First-principles data

1. monoclinic W8NbTa3 in Cm, no. 8: PBEsol mean atomic volume 16.2 Å3/atom
2. tetragonal Cu4Pd5 (101) in I4/mmm, no. 139, 6.7 Å thick: HSE03 theoretical E_g 0.00 eV
3. tetragonal Co7Rh2NbTa2 in P4mm, no. 99, neutral Nb vacancy, 48 atoms/cell: r²SCAN density of states within about 0.4 eV of the Fermi energy 0.982 states/eV per atom
4. orthorhombic AlGa5Mg6 in Immm, no. 71, neutral Ga vacancy (site 1 of 3), 36-atom simulation cell, with respect to the elemental phases: r²SCAN formation enthalpy 0.73 eV
5. Y3GeTe2 in C2/m: optPBE-vdW density of states within about 0.4 eV of the Fermi energy 0.345 states/eV per atom
6. monoclinic AuSrBa4 (010) in P2_1/m, no. 11, 16.7 Å thick: r²SCAN+D3(BJ)-ATM work function 2.30 eV
7. monoclinic PtIrSnO6 in Cm, no. 8: rev-vdW-DF2 theoretical E_g 0.00 eV
8. SiSbTe3 in R-3: HSE12s theoretical E_g 0.91 eV; vs measured: band gap = 0.6 eV (powder, optical absorption edge)
9. RuO2 in Pa-3, Se substituting for O, 1 in 32: PBEsol energy of substitution 3.90 eV
10. beta-gallium monoselenide, Pd atom occupying a Ga lattice site, 1 of 16 replaced: LDA (remark: doubtful: the moment doesn't fit the electron count, so bands are partly filled on this k-mesh) theoretical highest occupied to lowest unoccupied eigenvalue gap 0.000 eV
11. monoclinic W2Nb2S5Se3 in Cm, no. 8, neutral S vacancy (site 5 of 5), 24 atoms/cell: r²SCAN+rVV10 density of states within about 0.4 eV of the Fermi energy 0.212 states/eV per atom
12. tetragonal CuYBC (100) in P4/nmm, no. 129, 7.1 Å thick: OFR2 density of states within about 0.2 eV of the Fermi energy 0.410 states/eV per atom
13. hexagonal In3AuSr3Ge2 in P-62m, no. 189: PBEsol ΔE_f -0.60 eV per atom
14. triclinic SbBrCl3 in P1, no. 1, neutral Cl vacancy (site 4 of 6), 30 atoms/cell: rVV10 total magnetization of the cell 1 Bohr magnetons, largest atomic spin magnetic moment 0.149 Bohr magnetons
15. orthorhombic Pd2S3 in Pmmn, no. 59, 2D form, N = 2 layers: MS-B86bl ionization potential 4.79 eV
16. In4GaP5 in I-4, (100) surface, 18.3 Å film: r²SCAN surface energy σ 1.09 J/m^2